First-principles data

According to PBEsol+U, delafossite CuO2Sc (R-3m, No. 166) has a theoretical minimum direct energy gap of 3.070 eV. Experiment gives it an optical gap of 3.88 eV (3-layer polytype, powder, UV-vis absorption spectra).
According to BEEF-vdW, intermetallic Cu6Sn (R-3m, No. 166) has a heat of formation of 0.05 eV atom⁻¹.
At the HSE06 level, the niobium chromium copper boride Nb4CrCuB4 (P4/m, No. 83) shows a density of states within about 0.2 eV of the Fermi energy of 0.166 states/eV per atom.
At the r2SCAN level, the cobalt indium tin antimonide Co6In2SnSb (P-6m2, No. 187) shows a density of states within about 0.2 eV of the Fermi energy of 0.857 states/eV per atom, a spin polarization near EF of -61.38 % and a maximum spin magnetic moment on a single atom of 1.805 Bohr magnetons.
At the r2SCAN level, ramsdellite O2Ti (+2% (100) biaxial strain) shows an energy relative to the unstrained structure of 6.757 meV atom⁻¹ and a mean in-plane stress (negative in compression) of 4.646 GPa.
According to r2SCAN+rVV10, ordered SnSe0.5Te0.5 (Pmn21, No. 31) has a D_calc of 6.173 g/cm³, a mean distance to the closest neighbouring atom of 2.848 Å, a lattice constant a of 4.268 Å, a lattice constant b of 11.84 Å and an average nearest-neighbor distance at the 3-coordinate Sn site of 2.871 Å.
At the PBEsol level, intermetallic FeCo4Mn8 (C2/m, No. 12) (8 GPa) (remark: doubtful) shows a theoretical Eg of 0.00 eV.
At the PET-OMat-S (machine-learned potential) level, F4La2SrTe2 (I4/mmm, No. 139) (+2% [001] uniaxial strain, lateral dimensions fixed) shows an energy relative to the unstrained structure of 2.625 meV atom⁻¹ and a σ (uniaxial, tension positive) of 1.874 GPa.
According to MACE-MPA-0 (machine-learned potential), the chromium boride Cr3B2 (P4/mbm, No. 127) has an elastic stiffness constant C44 of 222.6 GPa, a Poisson's ratio (Voigt–Reuss–Hill average) of 0.231, a longitudinal wave speed cL in a polycrystal of 9.307 km/s, a polycrystalline transverse sound velocity of 5.503 km/s and a Debye temperature from elastic constants of 876.5 K.
According to LDA, C16H11N3 (P-1, No. 2) (3 GPa) has a directional harmonic mean hole mass ⟨1/mh*⟩⁻¹ of 1.634 mₑ.
At the vdW-DF level, CGe5Si8 (R3m, No. 160) shows a density of states within about 0.4 eV of the Fermi energy of 0.054 states/eV per atom.
At the r2SCAN level, CaSnC2O6 (R-3) (+3% biaxial strain in the (0001) plane) shows a theoretical Eg of 4.07 eV.
According to PBEsol, the palladium copper silicide PdCu2Si (Amm2, No. 38) has a density of states within about 0.2 eV of the Fermi energy of 0.326 states/eV per atom and an energy per atom referenced to the I4/mmm structure of 14.96 meV atom⁻¹.
According to r2SCAN, chalcopyrite CuGaS2 has a heat of formation of -0.72 eV atom⁻¹.
According to optB88-vdW, C3Ge2Pb7 (Cm, No. 8) (remark: doubtful: it includes the strain energy of another functional's geometry) has a heat of formation of 0.75 eV atom⁻¹.
According to r2SCAN, FePtNi4 (C2/m) (+5.4% shear strain between [001] and [010]) has a magnetization M of 1.04 μB/atom.